As measured, SiO2 (P3221) has a formation enthalpy of -914.4 kJ/mol (quartz, 298 K). We ran r2SCAN on α-quartz SiO2 (P3221) and found that its formation energy is -3.0 eV per atom. When a two-dimensional structure of ordered HfS0.5SeTe0.5 (on the lattice of Pt2SSe2Te) is calculated with LDA (remark: doubtful), the work function is 5.1 eV. When CoGeNiSi (Pmm2, no. 25) is calculated with r2SCAN, the mean Fermi velocity is 3.270 10⁵ m/s. When HfN2Ta (P-6m2, no. 187) (on the lattice of HfWN2) is calculated with PBEsol (remark: without LO-TO splitting), the highest zone-center phonon is 610 cm⁻¹. Experimentally, CSi (β, F-43m) has a bulk modulus of 220 GPa. We ran PET-OMAD-S (machine-learned potential) on CSi (P3m1, no. 156) and found that its bulk modulus is 213 GPa. We ran PET-OMat-S (machine-learned potential) on Co2Cu (C2/m, no. 12) and found that its volume is 11 Å³ per atom. We ran GW (G₀W₀@PBE) on ordered Ga0.5Al0.5N (P3m1, no. 156) and found that its theoretical band gap is 4.1 eV. We ran LAK on CHfNTi (P4/mmm, no. 123) (-2.4% biaxial strain in the (100) plane, other dimensions held) and found that its density of states within about 0.2 eV of the Fermi level is 0.267 states/eV per atom and its mean Fermi velocity is 7.272 10⁵ m/s. In experiments on Pr2O3 (P-3m1), a = 3.85, c = 6 Å (powder X-ray diffraction) and the density is 7.07 g/cm³ (hexagonal, printed as relative density). We ran PBE on A-type Pr2O3 (P-3m1) and found that its lattice constant a is 3.834 Å, its lattice constant c is 6.008 Å, its density is 7.161 g/cm³, its mean distance to the nearest neighbour is 2.377 Å, its shortest distance from Pr to its first shell of neighbours is 2.307 Å and its longest distance from Pr to its first shell of neighbours is 2.655 Å. We ran PBE+D3(BJ) on S4TaW (P-6m2, no. 187) (remark: without LO-TO splitting) and found that its highest zone-center phonon is 417 cm⁻¹. We ran PET-OMat-S (machine-learned potential) on FNi2ScSe3 (P-6m2, no. 187) (remark: without LO-TO splitting) and found that its highest zone-center phonon is 349 cm⁻¹. When BIn4Sb5 (Cm, no. 8) is calculated with PBE, the volume is 32 Å³ per atom. We ran LDA on LaNaO6Ti2 (Pmm2, no. 25) and found that its shear modulus (Hill average) is 102.8 GPa, its Young's modulus (Hill average) is 264.5 GPa, its Poisson's ratio (Hill average) is 0.286, its longitudinal speed of sound in a polycrystal is 8.122 km/s and its transverse speed of sound in a polycrystal is 4.445 km/s. We ran GFN1-xTB (tight binding) on In4Al3P3As4 (R3m) (+1% biaxial strain in the (0001) plane) and found that its energy relative to the unstrained cell is 1.602 meV/atom and its mean in-plane stress, positive in tension is 1.026 GPa. When WSSe (R3m) is calculated with LDA, the volume is 18 Å³ per atom. When Ga2InP3 (I-4m2, no. 119) (-2.4% uniaxial strain along [100]) is calculated with r2SCAN (remark: doubtful), the electron effective mass is 0.13 electron masses.